Simulation summary

Crystal & Space group & Case & Method & Remark & Result & experiment \\
\hline
InAg$_2$SnBi & C2/m & - & MACE-MPA-0 (machine-learned potential) & - & formation energy from the elements 0.03 eV atom⁻¹ & - \\
VCd3 & Pm-3m & on the lattice of NbCd3 & r2SCAN meta-GGA & - & average distance from each atom to its closest neighbor 3.025 Å; mean bond length between the V site and its 12 nearest neighbours 3.025 Å & - \\
RbMnBi & P4/nmm & - & PBEsol+SOC & - & largest on-site spin moment 3.933 μ_B; maximum absolute m$_{orb}$ over all atomic sites 0.105 μ_B & ordered moment 4.24 μB (powder, for Mn, 4.2 K, neutron diffraction) \\
BaTiO3 & Amm2 & - & HSE06 hybrid DFT & - & calculated energy gap 3.89 eV & BaTiO3 (perovskite, P4mm): band gap 3.3 eV (approximate) \\
HfTa$_2$VC$_3$ & R3m & - & PBEsol+DMFT & - & maximum dynamically screened moment of a d shell in the paramagnetic state 0.266 μ_B; largest instantaneous d-shell moment m$_{inst}$ 1.794 μ_B; quasiparticle mass renormalisation 1.103 & - \\
YAl$_2$BN$_4$ & P2/m & - & SCAN & - & effective mass of electrons 0.44 m₀ & - \\
MgY$_2$ & I4/mmm & under biaxial strain of +1.5% in the (100) plane & PET-OMat-S (machine-learned potential) & - & elastic strain energy 2.103 meV per atom; average in-plane stress (tensile positive) 0.743 GPa & - \\
TaMo$_3$S$_2$Se$_4$Te$_2$ & P3m1 & - & r2SCAN+D3(BJ) & - & near-Fermi-level density of states (DOS, window half-width ≈ 0.4 eV) 0.274 states/eV per atom & - \\
ZrNb$_2$MoSi$_4$ & R-3m & - & r2SCAN meta-GGA & - & mass density 5.854 g/cm³; average distance from each atom to its closest neighbor 2.561 Å; lattice parameter along the a axis 3.699 Å; lattice constant c 34.86 Å; mean bond length between the Si site and its 6 nearest neighbours 2.585 Å & - \\
Ga3AlSe3S & P3m1 & - & rev-vdW-DF2 & - & average volume per atom 24.1 A^3/atom & - \\
MgMn$_2$SeTe$_2$ & Immm & - & DFT (PBEsol) & not the ground state & near-Fermi-level density of states (DOS, window half-width ≈ 0.2 eV) 0.433 states/eV per atom; near-E$_F$ spin polarization -8.32 %; largest on-site spin moment 4.222 μ_B & - \\
Nb$_3$Ti$_4$Ge$_4$ & Immm & - & DFT (PBEsol) & - & near-Fermi-level density of states (DOS, window half-width ≈ 0.4 eV) 0.731 states/eV per atom & - \\
CeAg2In & Fm-3m & - & DFT (PBEsol) & - & magnetic moment 0.13 μB/atom & - \\
VRu$_4$Ge$_3$ & I4/mmm & - & BEEF-vdW & - & calculated energy gap 0.00 eV & - \\
CoGaGe & P4/nmm & under biaxial strain of -2.4% in the (001) plane & PBEsol+SOC & - & magnetic moment 0.12 μB/atom & - \\
Mn$_4$Ir$_3$PtSn$_4$ & P-43m & parallel magnetic moments & optPBE-vdW & - & average volume per atom 19.8 A^3/atom & - \\